Within DFT-PBE, rhombohedral SnSi4C5 (R3m, no. 160) (at a pressure of 12 GPa) is found to have a cell volume per atom of 11 Å3/atom.

hexagonal ZrN (P63/mmc, no. 194) was studied in DFT-PBEsol, where its formation energy from the elements equals -1.9 eV/atom. In experiments on ZrN (Fm-3m), the formation enthalpy is -87 kcal/mol (298 K).

Within SevenNet-l3i5 (machine-learned potential), PdNiGe (P63/mmc) is found to have a stiffness matrix element C44 of 30.10 GPa.

Within DFT-PBEsol, cubic KCuWCl6 (F-43m, no. 216) (in the KNaWCl6 lattice) is found to have a mean nearest-neighbor separation of 2.566 Å and an average Cu-site bond length (12 nearest neighbors) of 3.390 Å.

monoclinic AlB7N8 (Cm, no. 8) was studied in GLLB-SC (remark: doubtful), where its hole conductivity effective mass (directional harmonic mean) equals 1.167 m_e.

Within DFT-PBEsol, W2MoN3 (R3) is found to have a cell volume per atom of 12 Å3/atom.

L10 PdNi (P4/mmm, no. 123) was studied in PET-OMat-S (machine-learned potential), where its formation energy from the elements equals 0.0 eV/atom.

monoclinic Na2CoSnO4 (C2/m, no. 12) (under biaxial strain of -1% in the (001) plane) was studied in DFT-PBE, where its largest single-site spin moment (m_max) equals 2.483 μ_B, its E(ε) − E(0) equals 1.502 meV/atom and its average of the two in-plane principal stresses (tension taken as positive) equals -2.068 GPa.

Within rSCAN, Tl3AsSe3 (R3m) is found to have a formation energy from the elements of -0.4 eV/atom.

orthorhombic K5LiS6 (Amm2, no. 38) was studied in PET-OMAD-S (machine-learned potential), where its formation energy from the elements equals -0.9 eV/atom.

Within DFT-r2SCAN, an ultrathin sheet of SnS2 is found to have a calculated E_g of 1.1 eV.

hexagonal Pr2Fe12Si7 (P-6, no. 174) was studied in DFT-PBE, where its cell parameter a equals 9.197 Å and its c-axis length equals 3.838 Å.

Within rev-vdW-DF2, trigonal Sn5S3Se7 (P3m1, no. 156) is found to have a cell volume per atom of 25 Å3/atom.

tetragonal Ge5SnN8 (I-4, no. 82) was studied in PBE0@PBE, where its calculated E_g equals 3.4 eV.

KSbO2 (R-3m) was studied in DFT-r2SCAN, where its calculated direct band gap equals 1.716 eV.

Within DFT-PBEsol, hexagonal NiFe (P-6m2, no. 187) is found to have a cell volume per atom of 11 Å3/atom. In the lab, NiFe (P4/mmm) shows a volume of 11.49 Å³/atom (diffraction).

trigonal Ga4N3P (P3m1, no. 156) was studied in DFT-PBE, where its cell volume per atom equals 14 Å3/atom.

Within DFT-PBEsol, rhombohedral Pd3Au3Sn2 (R3m, no. 160) is found to have a N(E) within ~0.2 eV of E_F of 0.441 states/eV per atom.

Within DFT-PBEsol, tetragonal Hf2Ta3Nb2C7 (I4mm, no. 107) is found to have a cell parameter a of 3.172 Å, a c-axis length of 31.41 Å, a volumetric mass density of 12.29 g/cc, a mean nearest-neighbor separation of 2.220 Å, a shortest Hf–X distance (X in the first shell) of 2.244 Å and a longest center-to-vertex distance in the Hf coordination polyhedron of 2.290 Å.

Within DFT-PBE, orthorhombic Na5LiS6 (Amm2, no. 38) (under biaxial strain of -2.25% in the (001) plane) is found to have a conduction-band effective mass of 0.34 m_e.

tetragonal Hf3ZrO8 (P-4m2, no. 115) (under biaxial strain of -1.2% in the (001) plane) was studied in DFT (LDA), where its cell volume per atom equals 10 Å3/atom.

Within PBE+U, tetragonal Mn4TiSnO8 (I-4m2, no. 119) is found to have a cell parameter a of 6.274 Å and a c-axis length of 8.842 Å.

tetragonal Ca2TiSnO6 (P4/mmm, no. 123) was studied in optB88-vdW (remark: doubtful), where its conduction-band effective mass equals 0.68 m_e.

Within DFT-PBEsol, an ultrathin sheet of ScSbSeTe2 is found to have a formation energy from the elements of -0.7 eV/atom.

Within DFT-PBE, rhombohedral GaAl3O6 (R-3, no. 148) is found to have a cell parameter a of 4.925 Å, a c-axis length of 13.69 Å, a volumetric mass density of 4.274 g/cc, a mean nearest-neighbor separation of 1.879 Å, a shortest Al–X distance (X in the first shell) of 1.854 Å and a longest center-to-vertex distance in the Al coordination polyhedron of 2.028 Å.

Within DFT-PBE, V2HfSi (Fm-3m) (+3% uniaxial strain along [001]) (remark: doubtful) is found to have a N(E) within ~0.2 eV of E_F of 0.977 states/eV per atom and an average Fermi velocity of 1.905 10⁵ m/s.

Within DFT-PBE, rhombohedral Al2AsP (R-3m, no. 166) is found to have a stiffness matrix element C13 of 62.25 GPa, a stiffness matrix element C33 of 147.1 GPa, a stiffness matrix element C44 of 53.76 GPa, a direction-averaged Drude plasma frequency of 5.423 eV, a Drude ħω_p (ab-plane component) of 5.556 eV and a bare c-axis plasma frequency ω_p,c of 5.148 eV.

monoclinic Ga4Sb3As (Cm, no. 8) was studied in DFT-PBE, where its shortest Sb–X distance (X in the first shell) equals 2.641 Å and its longest center-to-vertex distance in the Sb coordination polyhedron equals 2.704 Å.

Within MACE-MPA-0 (machine-learned potential), PtPdNi2Si4 (Pm) is found to have a formation energy from the elements of -0.6 eV/atom.

Within revPBE, tetragonal TaVSe5 (I4mm, no. 107) (at a pressure of 2 GPa) (remark: doubtful) is found to have a net magnetization of 0.0 μ_B/atom.

Within DFT-PBEsol, rhombohedral LaSb5O12 (R-3m, no. 166) (under biaxial strain of +0.5% in the (0001) plane) is found to have a cell parameter a of 7.345 Å, a c-axis length of 16.41 Å, a volumetric mass density of 6.106 g/cc, a mean nearest-neighbor separation of 2.029 Å, a shortest O–X distance (X in the first shell) of 1.988 Å and a longest center-to-vertex distance in the O coordination polyhedron of 1.995 Å. Measurements on unstrained LaSb5O12 (R-3m) find a = 7.271, c = 16.467 Å (single crystal, 295 K, single-crystal XRD).

CoPbH3 (Cmcm) was studied in vdW-DF, where its N(E) within ~0.2 eV of E_F equals 0.474 states/eV per atom.